First-principles data

* Ga6P5As [P-4m2], +0.5% uniaxial strain along [100]: GFN1-xTB (tight binding) ΔE vs. the undeformed cell 0.173 meV per atom, uniaxial stress (tension positive) 0.486 GPa
* hexagonal CdGeAs4O2 [P-6m2]: DFT-PBE calculated Eg 0.0 eV
* orthorhombic Li2HgGeO4 [C2221], under uniaxial strain of +1.5% in the [010] direction: DFT-PBEsol cell parameter a 7.508 angstrom, b 8.386 angstrom, c 6.430 angstrom, mass density 5.760 g/cm^3, average nearest-neighbor distance ⟨dNN⟩ 1.872 angstrom, shortest bond length from Hg to its first coordination sphere 2.204 angstrom
* orthorhombic HfMoTi2O8 [Cmm2]: DFT-PBEsol mass density 6.226 g/cm^3, average nearest-neighbor distance ⟨dNN⟩ 1.974 angstrom, cell parameter a 6.578 angstrom, b 6.658 angstrom, c 6.067 angstrom, average nearest-neighbor distance at the 6-coordinate Mo site 1.996 angstrom
* monoclinic ordered TiSi0.5Ge0.5 [C2/m], shear strain of +1.8% between the [001] and [010] directions: AM05 electronic DOS in a window of about ±0.2 eV centered on the Fermi energy 0.584 states/eV per atom, Fermi velocity averaged over the Fermi surface 3.749 10⁵ m/s, ΔE vs. the undeformed cell 0.713 meV per atom, shearing stress (τ) 0.892 GPa
* monoclinic SnHfSiO6 [P2], under uniaxial strain of +1% in the [010] direction: DFT-PBEsol average volume per atom 20 Å³/atom
* tetragonal Pb4SnS5 [I4/mmm], using the Pb4SnSe5 cell parameters: DFT-PBEsol calculated Eg (direct) 0.219 eV
* tetragonal CaYGaO4 [I4mm]: GW (G0W0 from PBE) calculated Eg 5.5 eV
* tetragonal PbHfO2S [P4/mmm]: DFT-r2SCAN average volume per atom 17 Å³/atom
* manganese telluride (MnTe), two-dimensional crystal, using the CuTe cell parameters: HSE03 magnetic moment 2.0 Bohr magnetons per atom
* rhombohedral La2PbSnO6 [R-3]: MACE-MPA-0+D3(BJ) (machine-learned potential) average volume per atom 16 Å³/atom
* orthorhombic BaSr2Ti3O9 [Cmmm]: rigid-ion Morse (force field) frequency of the lowest Γ-point optical mode (negative values denote imaginary frequencies) 94.31 cm⁻¹
* orthorhombic YPb2NbO6 [Amm2]: MACE-MPA-0 (machine-learned potential) (remark: without LO-TO splitting) highest optical phonon frequency at Γ 732 cm⁻¹
* hexagonal LaMg2Al3 [P6/mmm], using the LaPd2Al3 cell parameters: DFT-PBEsol average nearest-neighbor distance ⟨dNN⟩ 2.723 angstrom, average nearest-neighbor distance at the 6-coordinate Mg site 2.637 angstrom
* rhombohedral TaNb2VN4 [R3m]: DFT-PBE cell parameter a 3.084 angstrom, c 30.07 angstrom, mass density 9.525 g/cm^3, average nearest-neighbor distance ⟨dNN⟩ 2.160 angstrom
* trigonal ordered MgSe0.25Te0.75 [P3m1], (0001) in-plane biaxial strain of +1%, no out-of-plane cell relaxation: DFT-PBE frequency of the lowest Γ-point optical mode (negative values denote imaginary frequencies) 32.33 cm⁻¹, average ε∞ 5.335, direction-averaged n(0) 2.310
* monoclinic ordered TiSi0.5Ge1.5 [C2], under uniaxial strain of +0.5% in the [001] direction: SCAN electronic DOS in a window of about ±0.2 eV centered on the Fermi energy 0.346 states/eV per atom
* epsilon-iron: MEAM (force field) frequency of the lowest Γ-point optical mode (negative values denote imaginary frequencies) 127.3 cm⁻¹
* cubic FePtNi6 [Fm-3m], under biaxial strain of -1% in the (111) plane: EAM (force field) average volume per atom 11 Å³/atom
* hexagonal hafnium diboride: DFT-r2SCAN average volume per atom 10 Å³/atom [experiment: volume = 9.90 Å³/atom (diffraction)]
* In3Ga3NSb5 [Cm]: DFT-PBE mass density 5.591 g/cm^3, average nearest-neighbor distance ⟨dNN⟩ 2.505 angstrom, cell parameter a 14.31 angstrom, b 4.370 angstrom, c 12.26 angstrom, angle β between the conventional lattice vectors a and c 114.4 degrees
* monoclinic Ta3W4Ag [Pm], under an applied pressure of 5 GPa: DFT (LDA) electronic DOS in a window of about ±0.2 eV centered on the Fermi energy 0.671 states/eV per atom
* t-selenium, under biaxial strain of +2% in the (11-20) plane: PBEsol+D3(BJ) calculated Eg (direct) 0.251 eV [experiment: unstrained Se (P3221): smallest direct gap = 1.95 eV (at an unstated temperature)]
* tetragonal strontium chloride (SrCl2) [P42/mnm]: DFT-PBEsol average ε∞ 2.647, direction-averaged n(0) 1.627, signed birefringence (nε − nω) 0.034 [experiment: SrCl2 (Fm-3m): electronic permittivity = 2.86 (Lorentz-oscillator analysis of infrared reflectivity), refractive index = 1.6]